Benchmark for CaMn2As2 (P-3m1)

Lattice constant a
- calculated, DFT-PBE: 4.159 Å
- calculated, DFT-r2SCAN: 4.225 Å
- expt.: 4.239 Å (X-ray diffraction)
- expt.: 4.238 Å (trigonal CaAl2Si2-type, 300 K, hexagonal setting, powder XRD Rietveld)

Debye temperature
- calculated, DFT-r2SCAN: 347 K
- expt.: 297 K (trigonal CaAl2Si2-type, single crystal, calorimetric, heat capacity)

Lattice constant c
- calculated, DFT-PBE: 6.963 Å
- calculated, DFT-r2SCAN: 6.968 Å
- expt.: 7.033 Å (trigonal CaAl2Si2-type, 300 K, hexagonal setting, powder XRD Rietveld)
- expt.: 7.027 Å (X-ray diffraction)